MgZnTe2 (Pmn21) | PET-OMat-S (machine-learned potential) | volume 32.0 Å³ per atom
Hf<sub>2</sub>N<sub>2</sub>Se (#164) | DFT (PBEsol) | volume 14.7 Å³ per atom
Na<sub>2</sub>ZnSiTe<sub>4</sub> (#82) | DFT (r2SCAN) | volume 32.9 Å³ per atom
cadmium mercury zinc sulfide CdHgZn<sub>2</sub>S<sub>4</sub> (#8), +1.5% uniaxial deformation along [010] | DFT (PBEsol) | volume 22.1 Å³ per atom
yttrium tungsten nitride YWN<sub>3</sub> (#161) | TM | volume 12.2 Å³ per atom
bismuth oxide Bi<sub>4</sub>O<sub>7</sub> (#2), -1% isotropic strain within the (001) plane | DFT (PBEsol) | volume 15.2 Å³ per atom [observed: unstrained Bi4O7 (P-1): volume 15.47 Å³/atom (diffraction)]
In<sub>4</sub>GaAsSb<sub>4</sub> (#44) | PET-OMat-S (machine-learned potential) | volume 33.8 Å³ per atom
ZnAlSbS (#160) | PET-OMAD-S (machine-learned potential) | volume 24.2 Å³ per atom
zirconium hafnium nickel germanide ZrHfNi<sub>2</sub>Ge<sub>4</sub> (#99) | DFT (PBEsol) | volume 15.6 Å³ per atom
B2 RhIn | DFT (PBEsol) | volume 16.2 Å³ per atom [observed: volume 16.32 Å³/atom (diffraction)]
In3AlSb4 (Pm) | DFT (r2SCAN) | volume 33.6 Å³ per atom
Zr<sub>4</sub>N<sub>2</sub>TeSe (#187) | N12 | volume 16.1 Å³ per atom
Ru-Ir-Ag compound RuIr<sub>2</sub>Ag (#156) | hybrid DFT (HSE06) | volume 14.6 Å³ per atom
Sr<sub>3</sub>VPO<sub>8</sub> (#160), P = 10 GPa | PBE0 | volume 12.3 Å³ per atom
In<sub>7</sub>PAs<sub>6</sub> (#160), P = 8 GPa | GFN1-xTB (tight binding) | volume 25.0 Å³ per atom
MgLa2VO6 (R-3) | DFT (r2SCAN) | volume 11.9 Å³ per atom
calcium tin telluride CaSn<sub>2</sub>Te<sub>3</sub> (#164) | r2SCAN+SOC | volume 32.8 Å³ per atom
InB<sub>4</sub>NAs<sub>4</sub> (#160), -1.2% isotropic strain within the (10-10) plane | DFT (r2SCAN) | volume 13.9 Å³ per atom
Cs2Ti2O5 (C2/m) | DFT (r2SCAN) | volume 18.0 Å³ per atom
LaIr2Ga2 (I4/mmm) | DFT (PBEsol) | volume 18.4 Å³ per atom
calcium magnesium nitride Ca<sub>2</sub>MgN<sub>2</sub> (#12), +0.5% isotropic strain within the (001) plane | MACE-MPA-0 (machine-learned potential) | volume 17.5 Å³ per atom
C15 TiCr<sub>2</sub>, +1.5% isotropic strain within the (001) plane | revTPSS | volume 13.1 Å³ per atom [observed: unstrained TiCr2 (P63/mmc): volume 14.05 Å³/atom (diffraction)]
Sn2GeSi5 (P3m1) | HISS+SOC | volume 23.5 Å³ per atom
inverse Heusler Co<sub>2</sub>NiGa | HSEsol | volume 11.4 Å³ per atom